Calculated properties

Compound, Symmetry, Case, Theory, Remark, Result, experiment
Ag₂Au₃Cu, "C2/m, no. 12", -, r2SCAN+SOC, -, calculated energy gap 0.00 eV, -
GaHfSc₂, "P4/mmm, no. 123", -, HSE06, -, Debye temperature from elastic constants 338.3 K, -
F₆TiZn, "Fm-3m, no. 225", -, r2SCAN50, -, calculated minimum direct band gap 10.95 eV, -
GePtZr, "P-6m2, no. 187", -, SCAN, doubtful: it includes the strain energy of another functional's geometry, relative energy vs. the F-43m polymorph 163.4 meV atom⁻¹, -
CoGe₂, "Cmce, no. 64", under biaxial strain of +1.5% in the (100) plane, PET-MAD-S 1.6 (machine-learned potential), -, atomic volume 14.3 Å3/atom, -
In2GaAsSb2, Imm2, -, TASK, doubtful: the gap is so narrow that the bands may be crossed or inverted, calculated minimum direct band gap 0.110 eV, -
ordered MnAlSi₀.₂₅Ge₀.₇₅, "I4mm, no. 107", -, PBEsol, -, energy relative to the composition-weighted average of MnAlGe and MnAlSi in their P4/nmm forms 1.066 meV atom⁻¹; polycrystalline Poisson's ratio ν (Hill average) 0.293; polycrystalline longitudinal sound velocity 6.439 km/s; transverse acoustic velocity vT in polycrystalline form 3.485 km/s; Debye temperature from elastic constants 478.4 K, -
AgInTe₂, "P-4m2, no. 115", -, HSE06, doubtful: it includes the strain energy of another functional's geometry, heat of formation -0.41 eV per atom, "AgInTe2 (I-42d): formation enthalpy -115 kJ/mol (at 298 K, by electromotive force measurements)"
ordered InTa₀.₅Nb₀.₅O₄, "P2, no. 3", under biaxial strain of -0.75% in the (010) plane, r2SCAN, without LO-TO splitting, ω_max(Γ) 821 cm^-1, -
Au₄MnTi, "C2/m, no. 12", -, optPBE-vdW, -, heat of formation -0.26 eV per atom, -
Ge₂La₂NSc₂, "I4/mmm, no. 139", -, LDA, -, mean density of states in a window of roughly ±0.2 eV centred on EF 0.820 states/eV per atom, -
AlCu₂Ir, "I4/mmm, no. 139", -, MACE-MPA-0 (machine-learned potential), -, second-order elastic constant C11 174.7 GPa; second-order elastic constant C12 206.6 GPa; second-order elastic constant C13 129.2 GPa; second-order elastic constant C33 163.1 GPa; second-order elastic constant C44 61.38 GPa, -
MoSnW, "I4/mmm, no. 139", -, r2SCAN, -, mean density of states in a window of roughly ±0.2 eV centred on EF 0.296 states/eV per atom, -
AsBGaN, "Pmc2₁, no. 26", keeping the GaBNP lattice, HSE12, -, calculated energy gap 1.12 eV, -
AgInTiZn, "P4mm, no. 99", -, LDA, -, mean density of states in a window of roughly ±0.2 eV centred on EF 0.579 states/eV per atom; average Fermi velocity 3.819 10⁵ m/s, -
Ba₄CuO₆Zn, "C2/m, no. 12", -, r2SCAN+rVV10, -, calculated energy gap 0.90 eV, -
Al₂As₅BGaIn, "Cm, no. 8", under biaxial strain of +1% in the (001) plane, HSE06, -, atomic volume 22.0 Å3/atom, -
IrPd₃, "I4/mmm, no. 139", -, HSE06, doubtful: it includes the strain energy of another functional's geometry, heat of formation 0.15 eV per atom, -
CNb₂Si, "Pmm2, no. 25", -, PBEsol, -, heat of formation -0.21 eV per atom, -
In5GaP4Sb2, C222, -, PBEsol, -, incompressibility 58 GPa, -
CuAu-ordered CuInS₂, -, -, HSE06, -, heat of formation -0.64 eV per atom, "CuInS2 (I-42d): formation enthalpy -0.574 eV per atom (give or take 0.034, from 902 to 1,110 K, by Knudsen-cell mass spectrometry)"
Mg3CdHg2Se6, C2/m, -, HLE17, -, calculated minimum direct band gap 1.627 eV, -
InS₃Sb, "Pmn2₁, no. 31", -, LDA, -, electron effective mass 0.45 m0, -
ordered GeS₀.₄Se₀.₄Te₀.₂, "R3m, no. 160", -, HSE06, -, calculated energy gap 0.48 eV, -
K2NiF4-type Ca₂O₄Si, -, [001]–[100] shear strain: +4.5%, PBEsol, -, E(ε) − E(0) 7.012 meV atom⁻¹; σ_shear 4.736 GPa, -
Al₂As₃B, "P3m1, no. 156", pressurized to 3 GPa, PBEsol, without LO-TO splitting, ω_max(Γ) 643 cm^-1, -
CuGa₂Rh, "I-4m2, no. 119", -, HSE06, -, calculated energy gap 0.00 eV, -
Mg4AlSn, P4/mmm, -, HSE06, without LO-TO splitting, ω_max(Γ) 269 cm^-1, -
Al₃Nb₂TaTi₃W₃, "Imm2, no. 44", under biaxial strain of +2% in the (001) plane, PBEsol, -, E(ε) − E(0) 6.657 meV atom⁻¹; mean biaxial stress (tension positive) 3.540 GPa, -
In2Ga4Sb5P, Cm, -, PBEsol, -, VRH shear modulus G 27.39 GPa; Young's modulus E in the Hill approximation 69.68 GPa; maximum phonon frequency at Γ (simulation cell) 324.2 cm^-1; energy relative to the composition-weighted average of InGa₂P₃ and InGa₂Sb₃ in their Cmc21 forms 27.70 meV atom⁻¹; polycrystalline Poisson's ratio ν (Hill average) 0.272; Vickers hardness (empirical model) 4.136 GPa, -
KZnP, P63/mmc, -, LDA, doubtful: it includes the strain energy of another functional's geometry, heat of formation -0.48 eV per atom, -
AlPtTi, "P6₃/mmc, no. 194", -, HSE06, without LO-TO splitting, ω_max(Γ) 344 cm^-1, -